{"formula": "cubic CaF2", "xc": "GGA-PBE", "volume [Å³/atom]": 14, "experiment": "volume = 13.58 Å³/atom (diffraction)"}
{"formula": "Ge2Zr", "sg": "Cmcm", "case": "+2.4% [100] uniaxial strain", "xc": "MACE-MPA-0 (machine-learned potential)", "volume [Å³/atom]": 18, "experiment": "unstrained Ge2Zr (Cmcm): volume = 17.78 Å³/atom (diffraction)"}
{"formula": "Pb3Si2Sn3", "sg": "P3m1", "xc": "SevenNet-l3i5 (machine-learned potential)", "volume [Å³/atom]": 35}
{"formula": "Tb5NiBi3", "sg": "P-62m", "xc": "GGA-PBE", "volume [Å³/atom]": 27}
{"formula": "S", "sg": "P3121", "xc": "GGA-PBE", "remark": "doubtful: it relaxed to a cell whose proportions differ from the given one's by over 8%", "volume [Å³/atom]": 31, "experiment": "S (Fddd): volume = 26.15 Å³/atom (293 K, diffraction)"}
{"formula": "Al2Ga3Sb5", "sg": "R3m", "case": "+1.5% (0001) biaxial strain", "xc": "GGA-PBE", "volume [Å³/atom]": 31}
{"formula": "GeSi2Sn", "sg": "P-4m2", "case": "-2% [001] uniaxial strain", "xc": "r²SCAN", "volume [Å³/atom]": 24}
{"formula": "HfTaNbZrO8", "sg": "Cmm2", "case": "+1% uniaxial strain along [100]", "xc": "r²SCAN", "volume [Å³/atom]": 12}